Simulation summary

[LDA] CdSb (cadmium antimonide) (Pbca, No. 61), -1.5% equibiaxial strain in (001): a = 6.292 Å, unit-cell edge length b = 8.036 Å, c-axis lattice parameter = 8.582 Å, volumetric mass density = 7.170 g/cm^3, mean NN distance = 2.757 Å, minimum distance from Cd to its nearest neighbors = 2.757 Å; vs experimental value: CdSb (Pbca): a = 6.471 Å (286 K, on the paper's own axes); unstrained CdSb (Pbca): density 6.92 g/cm³ (300 K)
[PBE] PtSn4-type IrSn₄: average volume per atom = 23.9 Å³/atom; vs experimental value: IrSn4 (I41/acd): volume 22.66 Å³/atom (diffraction)
[MACE-MPA-0 (machine-learned potential)] Li₄BaSe₂I₂ (P4/mmm, No. 123) (remark: without LO-TO splitting): top zone-centre optical mode = 374 cm-1
[PBEsol] CoAu2AgSn4 (P2/m), +1% uniaxial strain along [010]: a = 5.401 Å, unit-cell edge length b = 4.195 Å, c-axis lattice parameter = 7.307 Å, volumetric mass density = 10.39 g/cm^3, mean NN distance = 2.651 Å, minimum distance from Ag to its nearest neighbors = 2.700 Å
[PBEsol] GaAl₆P₇ (R3m, No. 160), uniaxial strain ε = +3% along [1-100]: c-axis lattice parameter = 65.88 Å, volumetric mass density = 2.567 g/cm^3, mean NN distance = 2.369 Å, minimum distance from P to its nearest neighbors = 2.362 Å, maximum first-shell P–neighbour separation r_max = 2.399 Å, ⟨ε⊥⟩ = -0.752 %
[PET-MAD-S 1.6 (machine-learned potential)] ScInAl₂N₄ (P2/m, No. 10): ΔEf = -1.18 eV atom⁻¹
[MS2] GeSb₂Te₄ (GST124), 2D form, +0.75% equibiaxial in-plane strain: calculated minimum direct energy gap = 0.545 eV
[PBE] BaCu2SnSe4 (Ama2), -0.8% biaxial strain in the (100) plane: calculated minimum direct energy gap = 0.424 eV; vs experimental value: unstrained BaCu2SnSe4 (Ama2): band gap 1.8 eV
[PBEsol] B₁₂GeC₂ (Cm, No. 8), uniaxial strain ε = -1.2% along [001] (remark: doubtful): harmonic average of the effective mass of holes over crystal directions = 0.707 mₑ
[revTPSS] CoFePd₃Ni₃ (P-4m2, No. 115): net spin moment = 1.02 μB per atom
[PBE] SnSe₂ (tin diselenide), 2D form: mean in-plane stiffness (2D Young's modulus) = 55.42 N/m
[r²SCAN] Sr₂ZrTiO₆ (I4/m, No. 87): average volume per atom = 12.9 Å³/atom
[PBE+D3(BJ)] ReTe₂ (rhenium ditelluride) (Pnma, No. 62): calculated band-gap energy = 0.00 eV
[SCAN] Cr₃GaP (Pm-3m, No. 221): calculated band-gap energy = 0.00 eV
[r2SCAN+rVV10] AgMnAs (P4/nmm, No. 129): maximum atom-resolved spin moment = 4.080 μ_B
[PBEsol] HfZrSn₂O₈ (P-4m2, No. 115): average electron effective mass = 0.46 mₑ